Simulation summary

| Crystal | Space group | System | Functional | Remark | Result | lab value |
|---|---|---|---|---|---|---|
| ordered Ge0.25Si0.75O2 | Pmmm, No. 47 | - | HSE06@PBE | - | calculated bandgap 5.59 eV | - |
| YCo2Ge2 | I4/mmm, No. 139 | Si substituting for Ge, site fraction 1/10 | rev-vdW-DF2 | - | DOS within ~0.4 eV of EF 0.638 states/eV per atom | - |
| 2H delafossite CuGaO2 | - | - | DFT (LDA) | - | V/N 10.5 A^3/atom | CuGaO2 (R-3m): volume 11.32 Å³/atom (diffraction) |
| TiSi | - | (001) surface slab, approx. thickness 10 Å, V instead of the outermost Si | DFT-PBEsol | - | DOS within ~0.2 eV of EF 0.872 states/eV per atom; spin polarization near EF -1.63 %; max. atomic spin moment ms 0.612 μB | - |
| Al8As2PN5 | C222 | far pair | DFT-PBE | doubtful | energy change ΔE on forming the pair from isolated defects 0.576 eV | - |
| WSi2 | Immm, No. 71 | ε_biaxial = -0.5%, strain plane (100) | DFT-PBEsol | - | lattice parameter a 3.186 Å; b-axis length 3.214 Å; c 7.775 Å | - |
| half-Heusler MgPtSb | F-43m | neutral Sb-on-Pt antisite, 24-atom cell, from the pure elements | LAK | doubtful: it includes the strain energy of another functional's geometry | defect formation energy 2.89 eV | - |
| Al4N3F3 | C2 | - | DFT-r2SCAN | - | conduction-band effective mass 0.36 mₑ | - |
| wurtzite AlN | P63mc | neutral H interstitial, 48-atom cell | DFT-r2SCAN | - | calculated largest gap near EF 2.410 eV; calculated gap between the highest occupied and lowest unoccupied levels 1.706 eV | undoped AlN (P63mc): band gap 6.1 eV (direct) |
| Pt9Ga2Sn | P-3m1, No. 164 | - | DFT-PBEsol | - | DOS within ~0.4 eV of EF 0.476 states/eV per atom; mixing enthalpy with respect to Pm-3m Pt3Ga and Pm-3m Pt3Sn -0.430 meV per atom | - |
| Sn2Sb2Se2Te3 | Cm, No. 8 | - | SevenNet-0 (machine-learned potential) | - | formation enthalpy -0.23 eV per atom | - |
| (010)-oriented ordered In0.5Al0.5P0.25As0.75 surface | Cm, No. 8 | 8.2 Å slab | PBE0@PBE | - | calculated direct gap Eg,dir 2.760 eV | - |
| ordered Hf0.5Zr0.5H2 | C2/m, No. 12 | - | PET-MAD-S 1.6 (machine-learned potential) | doubtful: it relaxed to a cell whose proportions differ from the given one's by over 8% | bulk elastic modulus 105 GPa | - |
| sinoite (Si2N2O) | - | Cl substituting for O, site fraction 1/6 | DFT (LDA) | - | substitution energy 6.69 eV | - |
| ordered W0.5Mo0.5S2 | Pmmn, No. 59 | - | PET-OMat-S+D3(BJ) (machine-learned potential) | - | V/N 17.6 A^3/atom | - |
| AlCu | P63/mmc, No. 194 | Au substituting for Cu, site fraction 1/18 | LAK | doubtful | DOS within ~0.4 eV of EF 0.210 states/eV per atom | - |
| ordered Ta0.5Nb0.5P | Pc, No. 7 | - | DFT-PBEsol | - | V/N 15.5 A^3/atom | - |
| Li2NbBiO6 | R-3, No. 148 | Sn substituting for Bi, site fraction 1/4 | RPBE | doubtful: the moment doesn't fit the electron count, so bands are partly filled on this k-mesh | calculated largest gap near EF 1.148 eV; calculated gap between the highest occupied and lowest unoccupied levels 0.000 eV | - |
| (100)-oriented MnP-type PtSi surface | - | 11.2 Å slab | DFT-PBEsol | - | surface energy 1.76 J m-2 | - |
| ordered Ge0.5SiSn0.5C | I-4m2, No. 119 | Bi substituting for Sn, site fraction 1/5 | DFT (LDA) | - | substitution energy 2.53 eV | - |
| CsMn2P2 | I4/mmm, No. 139 | - | DFT-PBE | - | DOS within ~0.4 eV of EF 0.681 states/eV per atom; spin polarization near EF -62.02 %; max. atomic spin moment ms 1.867 μB | ordered moment 2.94 μB (for Mn, 3.5 K, neutron powder diffraction) |
| Sn3PtSe8 | P2/m, No. 10 | neutral vacancy on the Se sublattice (site 3 of 4), supercell size: 24 atoms, reference: pure elements | optB88-vdW | - | defect formation energy 1.07 eV | - |
| (11-20)-oriented Ga2AlSb3 surface | P3m1, No. 156 | 8.6 Å slab | PBEsol+D3(BJ) | - | calculated direct gap Eg,dir 1.118 eV | - |
| ordered Sn0.5Ge0.5Bi2Te4 | P-1, No. 2 | - | rVV10 | - | hole effective mass (harmonic mean over directions) 0.104 mₑ | - |
| (110)-oriented TiTaRuCo surface | P4mm, No. 99 | 8.6 Å slab | DFT (LDA) | - | net spin moment 0.08 μB/atom | - |
| MnCo3 | Pmmm, No. 47 | - | MEAM (force field) | without LO-TO splitting | highest optical phonon frequency at Γ 246 1/cm | - |
| (100)-oriented WTiO4 surface | Imm2, No. 44 | 6.0 Å slab | DFT-PBE | - | surface energy 0.37 J m-2 | - |
| ordered Zn0.25Cd0.75S | P-43m, No. 215 | - | Stillinger-Weber (force field) | - | V/N 23.5 A^3/atom | - |
| (110)-oriented zinc-blende Si0.5Ge0.5 surface | - | 6.0 Å thick hydrogen-passivated film | HSE06@PBE | - | EA 2.92 eV | - |
| L10 NiFe | P4/mmm | - | DFT-PBEsol | - | DOS within ~0.2 eV of EF 0.642 states/eV per atom; average band velocity magnitude at EF 4.632 10⁵ m/s; spin polarization near EF -42.68 %; max. atomic spin moment ms 2.647 μB | Fe0.5Ni0.5 (alloy, Fm-3m): ordered moment 2.54 μB (single crystal, for Fe, 300 K, disordered, neutron scattering) |
| (110)-oriented ordered Ba0.5Sr0.5O surface | P4/mmm, No. 123 | 10.9 Å slab | optB88-vdW | - | VBM depth below vacuum 3.35 eV | - |
| 1T-HfSe2 | P-3m1, No. 164 | freestanding sheet, 4L | HSE06@PBE | - | calculated bandgap 1.12 eV | bulk HfSe2 (P-3m1): band gap 1.1 eV |